Computed values

ZrNbC2 (P-6m2, No. 187) / AM05 / density of states within about 0.2 eV of the Fermi level: 0.724 states/eV per atom / mean Fermi velocity: 2.917 10⁵ m/s
selenium (Pbam, No. 55) / PBE+D3(BJ) / density of states within about 0.2 eV of the Fermi level: 0.490 states/eV per atom / energy relative to the P3121 structure: 101.9 meV/atom
Si5C3Ge2 (I-4m2, No. 119), at 3 GPa / PBE (remark: doubtful: the k-mesh, or the interpolation on it, may be too coarse) / density of states within about 0.2 eV of the Fermi level: 0.162 states/eV per atom
CuCoAl2 (Fm-3m, No. 225) / r²SCAN / density of states within about 0.2 eV of the Fermi level: 0.512 states/eV per atom / mean Fermi velocity: 5.526 10⁵ m/s
Ni2InSb (Pmn21, No. 31) / PBE / density of states within about 0.2 eV of the Fermi level: 0.365 states/eV per atom
NbMoTe4 (P-6m2, No. 187) / r2SCAN+rVV10 / density of states within about 0.2 eV of the Fermi level: 0.521 states/eV per atom
HfW2MoN4 (P-3m1, No. 164), -1.2% biaxial strain in the (11-20) plane / r²SCAN / density of states within about 0.2 eV of the Fermi level: 0.333 states/eV per atom / energy relative to the unstrained cell: 7.125 meV/atom / mean in-plane stress, positive in tension: -8.976 GPa
WC-type niobium mononitride, at 4 GPa / PBE / density of states within about 0.2 eV of the Fermi level: 0.113 states/eV per atom
Si2CGe (R3m, No. 160) / GFN1-xTB (tight binding) / density of states within about 0.2 eV of the Fermi level: 0.120 states/eV per atom
ZrWC (P3m1, No. 156), -1.5% biaxial strain in the (11-20) plane / RPBE / density of states within about 0.2 eV of the Fermi level: 0.550 states/eV per atom / mean Fermi velocity: 2.212 10⁵ m/s
HfTaNb2N4 (P2/m), at 5 GPa / PBE / density of states within about 0.2 eV of the Fermi level: 0.397 states/eV per atom
copper(II) oxide (P42/mmc, No. 131), -2.25% biaxial strain in the (001) plane, other dimensions held / LDA / density of states within about 0.2 eV of the Fermi level: 0.551 states/eV per atom / mean Fermi velocity: 3.079 10⁵ m/s / energy relative to the unstrained cell: 12.15 meV/atom / mean in-plane stress, positive in tension: -8.298 GPa
Nb3MoN4 (Pmm2, No. 25), +3% uniaxial strain along [010] / PBEsol / density of states within about 0.2 eV of the Fermi level: 0.298 states/eV per atom / energy relative to the unstrained cell: 19.87 meV/atom / uniaxial stress, positive in tension: 20.13 GPa
C40 VSi2 (P6222) / vdW-DF-cx / density of states within about 0.2 eV of the Fermi level: 0.580 states/eV per atom / energy relative to the P6422 structure: 0.00 meV/atom
NiAs-type molybdenum mononitride (P63/mmc, No. 194), -2% biaxial strain in the (0001) plane / PBEsol / density of states within about 0.2 eV of the Fermi level: 0.472 states/eV per atom / mean Fermi velocity: 7.158 10⁵ m/s / energy relative to the unstrained cell: 18.69 meV/atom / mean in-plane stress, positive in tension: -16.05 GPa
MgCrO2 (P4/mmm) / SCAN (remark: not the ground state) / density of states within about 0.2 eV of the Fermi level: 0.226 states/eV per atom / mean Fermi velocity: 4.019 10⁵ m/s / spin polarisation near the Fermi level: 59.58 % / largest spin moment on one atom: 2.811 μB
BaNi2AsP (I4mm, No. 107) / PBE / density of states within about 0.2 eV of the Fermi level: 0.748 states/eV per atom
Sc3CoB2C2 (Imm2, No. 44), +1% biaxial strain in the (010) plane, other dimensions held / LDA / density of states within about 0.2 eV of the Fermi level: 0.659 states/eV per atom
C40 titanium disilicide (P6222, No. 180) / PBEsol / density of states within about 0.2 eV of the Fermi level: 0.419 states/eV per atom / shear modulus (Hill average): 122.7 GPa / Young's modulus (Hill average): 291.0 GPa / elastic constant C11: 343.0 GPa / elastic constant C12: 57.60 GPa / elastic constant C13: 43.49 GPa [measured: TiSi2 (Fddd): shear modulus 116.9 GPa (single crystal, Hill average of Nakamura's measured elastic constants), Young's modulus 258.9 GPa (293 K)]
GaGe2InTe5 (P3m1), on the lattice of ScGe2InTe5 / rev-vdW-DF2 / density of states within about 0.2 eV of the Fermi level: 0.348 states/eV per atom
Mn2PtNi (P4/mmm) / RPBE (remark: not the ground state; doubtful: it relaxed to a cell whose proportions differ from the given one's by over 8%) / density of states within about 0.2 eV of the Fermi level: 0.427 states/eV per atom / mean Fermi velocity: 5.643 10⁵ m/s / spin polarisation near the Fermi level: -14.44 % / shear modulus (Hill average): 63.51 GPa / Young's modulus (Hill average): 166.4 GPa / elastic constant C11: 229.2 GPa
AuCuAl4 (I422, No. 97) / PBEsol / density of states within about 0.2 eV of the Fermi level: 0.339 states/eV per atom
SnReSe4 (P3m1, No. 156), at 0.5 GPa / PBE / density of states within about 0.2 eV of the Fermi level: 0.486 states/eV per atom / spin polarisation near the Fermi level: 57.86 % / largest spin moment on one atom: 1.038 μB
Bi2RuGaO6 (P4/mmm, No. 123), at 8 GPa / r²SCAN / density of states within about 0.2 eV of the Fermi level: 0.218 states/eV per atom / spin polarisation near the Fermi level: -60.83 % / largest spin moment on one atom: 0.719 μB